We ran HISS on the Ga(Al) defect in YAlO3 (Pnma) (on 1 of 8 sublattice sites) and found that its calculated maximum gap around the Fermi energy is 8.430 eV and its calculated electronic gap between occupied and empty levels is 8.430 eV.
We ran HSE06 on a neutral Mg vacancy in MgCu2O4 (I41/amd) (28-atom cell) (remark: doubtful) and found that its calculated maximum gap around the Fermi energy is 0.757 eV.
We ran evGW0@PBEsol on the Cd(Hg) defect (3-fold site) in BaHgSe2 (Pmc21) (12.5% Cd-doped) and found that its calculated maximum gap around the Fermi energy is 1.742 eV and its calculated electronic gap between occupied and empty levels is 1.742 eV. In the lab, undoped BaHgSe2 (Pmc21) shows a band gap of 1.56 eV (optical diffuse reflectance spectroscopy).
We ran HSE06 on CsAgO (I4/mmm) and found that its calculated maximum gap around the Fermi energy is 2.759 eV and its calculated electronic gap between occupied and empty levels is 2.759 eV.
When the Sn(Sb) defect (site 3 of 6) in InAl5Sb6 (Pm) (16.7% Sn-doped) is calculated with LDA, the calculated maximum gap around the Fermi energy is 0.405 eV and the calculated electronic gap between occupied and empty levels is 0.000 eV.
We ran r2SCAN on Mo substituting for Sr in tetragonal SrTiO3 (I4/mcm) (1 in 8) (remark: doubtful: the moment doesn't fit the electron count, so bands are partly filled on this k-mesh) and found that its calculated maximum gap around the Fermi energy is 1.242 eV and its calculated electronic gap between occupied and empty levels is 0.000 eV. As measured, undoped SrTiO3 (perovskite, I4/mcm) has a band gap of 3.22 eV (single crystal, 8 K, photoluminescence).
When the Re(Mg) defect in orthorhombic MgSiN2 (Pna21) (12.5% Re-doped) is calculated with r2SCAN+D3(BJ)-ATM, the calculated maximum gap around the Fermi energy is 2.071 eV and the calculated electronic gap between occupied and empty levels is 0.830 eV. Experimentally, undoped MgSiN2 (wurtzite-type superstructure, orthorhombic, Pna21) has a band gap of 5.6 eV (powder, X-ray absorption and emission spectroscopy).
We ran r2SCAN+rVV10 on PdSe2 (P21/c) and found that its calculated maximum gap around the Fermi energy is 0.429 eV and its calculated electronic gap between occupied and empty levels is 0.429 eV. Experiment gives PdSe2 (Pbca) a band gap of 0.4 eV (powder, resistivity).
When the neutral V(Cd) defect (site 3 of 3) in Cd3InAlO6 (R3m) (33-atom host supercell) is calculated with PBE0-1/3 (remark: doubtful), the calculated maximum gap around the Fermi energy is 1.229 eV.
We ran PBEsol on the S(Se) defect in Th2N2Se (P-3m1) (on 1 of 6 sublattice sites) and found that its calculated maximum gap around the Fermi energy is 1.224 eV and its calculated electronic gap between occupied and empty levels is 1.224 eV.
When the neutral V(Zr) defect in a sheet of HfZrSSe3 (48-atom host supercell) is calculated with vdW-DF-C09, the calculated maximum gap around the Fermi energy is 0.952 eV and the calculated electronic gap between occupied and empty levels is 0.952 eV.
When the Mn(Zn) defect (4-fold site) in Zn2TiO4 (P4322) (on 1 of 8 sublattice sites) is calculated with HSE06, the calculated maximum gap around the Fermi energy is 3.505 eV, the calculated electronic gap between occupied and empty levels is 3.505 eV, the total spin magnetic moment of the cell is 5 μ_B and the maximum local spin moment is 4.257 μ_B. When undoped Zn2TiO4 (cubic inverse spinel, Fd-3m) is measured, the optical gap is 3.44 eV (direct Tauc plot, phase assigned within multiphase powder, diffuse reflectance Tauc plot).
We ran HSEsol on RaIn2P2 (P63/mmc) and found that its calculated maximum gap around the Fermi energy is 0.359 eV and its calculated electronic gap between occupied and empty levels is 0.359 eV.
When Ni substituting for Sn in Ruddlesden-Popper Ba2SnO4 (I4/mmm) (1 in 5) is calculated with PBE0 (remark: doubtful), the calculated maximum gap around the Fermi energy is 3.289 eV.
We ran PBE0 on F substituting for O (4-fold site) in Ba3Fe2O5Br2 (I213) (1 in 10) (remark: not the ground state; doubtful) and found that its calculated maximum gap around the Fermi energy is 2.080 eV.
We ran r2SCAN+SOC on tetragonal Zn3P2 and found that its calculated maximum gap around the Fermi energy is 0.673 eV and its calculated electronic gap between occupied and empty levels is 0.673 eV. Experiment gives it a band gap of 1.5 eV (tetragonal, direct).
We ran r2SCAN+D3(BJ)-ATM on AgRhGeS4 (Imma) and found that its calculated maximum gap around the Fermi energy is 1.005 eV and its calculated electronic gap between occupied and empty levels is 1.005 eV.
When the Ge(Sb) defect (site 4 of 7) in InGa5AlSb7 (Cm) (on 1 of 21 sublattice sites) is calculated with HSE06, the calculated maximum gap around the Fermi energy is 0.577 eV and the calculated electronic gap between occupied and empty levels is 0.000 eV.
When the Fe(Pt) defect in a sheet of PtS2 (8.33% Fe-doped) is calculated with HSEsol (remark: doubtful: the cells may be in different spin or electronic states, so their differences needn't come from the stated change), the calculated maximum gap around the Fermi energy is 1.885 eV and the calculated electronic gap between occupied and empty levels is 1.885 eV.
When the neutral S(i) defect in TiSn3S6Se2 (P-3m1) (36-atom host supercell) is calculated with r2SCAN+D3(BJ), the calculated maximum gap around the Fermi energy is 0.254 eV and the calculated electronic gap between occupied and empty levels is 0.254 eV.
We ran WC on the Se(Br) defect in Zn2PBr (P-4m2) (on 1 of 8 sublattice sites) and found that its calculated maximum gap around the Fermi energy is 1.471 eV and its calculated electronic gap between occupied and empty levels is 0.000 eV.
We ran HSE06 on the neutral Se(i) defect in RbNaSe (P4/nmm) (24-atom host supercell) and found that its calculated maximum gap around the Fermi energy is 2.869 eV and its calculated electronic gap between occupied and empty levels is 2.869 eV.
When Rb2CuF5 (P4/mmm) is calculated with EV93, the calculated maximum gap around the Fermi energy is 3.983 eV and the calculated electronic gap between occupied and empty levels is 0.581 eV.
When a 2D sheet of Hf3S4Se2 is calculated with TM, the calculated maximum gap around the Fermi energy is 1.181 eV and the calculated electronic gap between occupied and empty levels is 1.181 eV.